First-principles data

Formula, Space group, Functional, Result, experiment
B2 NiAl, -, MEAM (force field), shear modulus (Hill average) 72.36 GPa; Young's modulus (Hill average) 188.5 GPa; elastic constant C11 202.0 GPa; elastic constant C12 137.2 GPa; elastic constant C44 122.8 GPa, "shear modulus = 71.5 GPa (B2, 298 K), Young's modulus = 188 GPa (polycrystal, 298 K), C11 = 212 GPa (B2, single crystal, 298 K), C12 = 143.2 GPa (single crystal), C44 = 112.1 GPa (single crystal)"
ZrTa3C4, Pmm2, PET-OMat-S (machine-learned potential), shear modulus (Hill average) 84.29 GPa; Young's modulus (Hill average) 227.1 GPa, -
InSc2N3, I4/mmm, PET-MAD-S 1.6 (machine-learned potential), shear modulus (Hill average) 131.3 GPa; Young's modulus (Hill average) 319.7 GPa; elastic constant C11 387.0 GPa; elastic constant C12 64.82 GPa; elastic constant C13 118.7 GPa; elastic constant C33 321.5 GPa, -
Fe5Co6Pt, Pmmm, PET-OMat-S (machine-learned potential), shear modulus (Hill average) 75.98 GPa; Young's modulus (Hill average) 200.6 GPa; Poisson's ratio (Hill average) 0.320; longitudinal speed of sound in a polycrystal 5.439 km/s; transverse speed of sound in a polycrystal 2.797 km/s; elastic Debye temperature 409.7 K, -